Crystal  Symmetry  System  measured  Theory  Remark  Result
trigonal CSi3  #156  Al_C (site 1 of 2), 1 in 8  -  DFT-PBE  -  substitution energy 1.41 eV
HfTi4N5  Immm  -  -  DFT-PBE  -  lattice constant a 3.054 Å; lattice constant b 4.322 Å; lattice constant c 15.27 Å; density 7.250 g/cm³; mean distance to the nearest neighbour 2.132 Å; shortest distance between two atoms 2.115 Å
B1 hafnium carbide  -  -  formation enthalpy = -209.6 kJ/mol  DFT-PBE  doubtful: it includes the strain energy of another functional's geometry  energy of formation -0.97 eV/atom
tetragonal CeLaFe2Si2  #99  Sr_La, 1 in 4  -  PW91  -  density of states within about 0.4 eV of the Fermi level 1.391 states/eV per atom
MoAl5  P6322  -  a = 4.912, c = 8.86 Å (diffraction); MoAl5 (phase not stated): density = 3.981 g/cm³ (X-ray)  DFT-PBE  -  lattice constant a 4.915 Å; lattice constant c 8.890 Å; density 4.122 g/cm³; mean distance to the nearest neighbour 2.758 Å; shortest distance between two atoms 2.754 Å
monoclinic TeSe (100) surface  #5  22.0 Å film  -  DFT-PBE  -  electron affinity 4.62 eV
orthorhombic SnGeSe2  #26  2D form, 2 layers  -  DFT (LDA)  doubtful  electron affinity 4.08 eV
M'-LuTaO4  P2/c  (010) surface, 10.8 Å film  -  DFT-PBEsol  -  electron affinity 3.65 eV
rhombohedral AlIn3O6  #146  -  -  RPBE  doubtful: it includes the strain energy of another functional's geometry  energy of formation -1.71 eV/atom
monoclinic As4S3Se3  #8  -  -  DFT (LDA)  doubtful: it includes the strain energy of another functional's geometry  energy of formation -0.17 eV/atom
trigonal RuCu2Al6  #164  neutral Vac_Cu, 36-atom cell, from the pure elements  -  SCAN  doubtful: it includes the strain energy of another functional's geometry  defect formation energy 1.36 eV
tetragonal tungsten monoboride (110) surface  -  6.7 Å film  -  DFT-r2SCAN  doubtful: it includes the strain energy of another functional's geometry  surface energy 2.46 J/m2
o-hafnia (100) surface  #29  10.4 Å film  -  DFT-PBE  doubtful: it includes the strain energy of another functional's geometry  surface energy 1.19 J/m2
rhombohedral NaLiTaNbO6  #146  -  -  DFT-PBE  -  energy of formation -2.59 eV/atom
monoclinic Pt3PdGe2Si2  #6  neutral Vac_Ge (next to 1 Pd, 5 Pt and 2 Si), 32-atom cell  -  DFT-PBEsol  -  density of states within about 0.4 eV of the Fermi level 0.251 states/eV per atom
tetragonal HZO (HfZrO4)  #88  (110) surface plane, 7.2 Å film  -  WC  -  ionization energy 5.99 eV
tetragonal ScAlN2  #123  -  -  HSEsol  -  theoretical smallest direct gap 1.734 eV
monoclinic HfTiSe2Te2  #6  2D form, 1 layer  -  rev-vdW-DF2  doubtful  work function 5.11 eV
CuAu-ordered InGaP2  P-4m2  -  InGaP2 (phase not stated): band gap = 1.8 eV  PBE+D3  -  theoretical widest gap near the Fermi level 0.800 eV; theoretical gap between filled and empty levels 0.800 eV
LiNO3  R-3c  -  density = 2.36 g/cm³, a = 4.692, c = 15.206 Å (calcite type (NaNO3 structure), hexagonal cell, 293 K)  DFT-PBEsol  -  density 2.424 g/cm³; mean distance to the nearest neighbour 1.435 Å; lattice constant a 4.688 Å; lattice constant c 14.89 Å; mean distance from Li to its 6 nearest neighbours 2.132 Å
rhombohedral CoNi (11-20) surface  #166  7.3 Å film  -  DFT (LDA)  -  net moment 1.17 μB/atom
monoclinic Au4Cu (001) surface  #12  5.8 Å film  -  DFT-PBEsol  -  theoretical band gap 0.00 eV
rock-salt magnesium sulfide (001) surface  -  10.4 Å film  -  RPBE+D3  -  surface energy 0.67 J/m2
TiBrCl  P4/nmm  -  -  DFT-PBE  -  largest spin moment on one atom 1.636 μB